Calculations on BiLuLa3Sb3 (Amm2, No. 38) with r²SCAN yield an average volume per atom of 33.9 A^3/atom. With GGA-PBEsol, we obtain for Ag4Cd2SnGeS8 (Pm) an average volume per atom of 23.0 A^3/atom. Calculations on PdCo4Sc5 (P4/mmm, No. 123) with r²SCAN yield an average volume per atom of 15.5 A^3/atom. Calculations on Al2CuCo3 (P3m1, No. 156) (external pressure of 6 GPa) with r²SCAN (remark: doubtful) yield an average volume per atom of 11.7 A^3/atom. With rev-vdW-DF2, we obtain for As4Te5 (P2_1/m, No. 11) (external pressure of 1 GPa) an average volume per atom of 30.5 A^3/atom. Calculations on BiAgSr (P-6m2, No. 187) with MS-PBEl yield an average volume per atom of 31.5 A^3/atom. In experiments on BiAgSr (P63/mmc), the volume is 29.10 Å³/atom (diffraction). With PBEsol+D3, we obtain for Al2Ga2Se3S (P3m1, No. 156) (external pressure of 2 GPa) an average volume per atom of 22.3 A^3/atom. With GGA-PBEsol, we obtain for MoV2SrO8 (C2/m, No. 12) (remark: doubtful: it relaxed to a cell whose proportions differ from the given one's by over 8%) an average volume per atom of 14.8 A^3/atom. Calculations on MgMnGe (I4mm, No. 107) with r²SCAN yield an average volume per atom of 16.9 A^3/atom. As measured, MgMnGe (P4/nmm) has a volume of 17.21 Å³/atom (diffraction). Calculations on Zn2OCl2 (Fddd) (+0.5% uniaxial strain along [001]) with r²SCAN yield an average volume per atom of 16.9 A^3/atom. Calculations on Fe2AgSbTe4 (Aem2, No. 39) ((001) in-plane biaxial strain of -2.4%) with SevenNet-0 (machine-learned potential) yield an average volume per atom of 31.1 A^3/atom. Calculations on Al2CuNiIr (P3m1, No. 156) (external pressure of 3 GPa) with GGA-PBEsol yield an average volume per atom of 13.7 A^3/atom.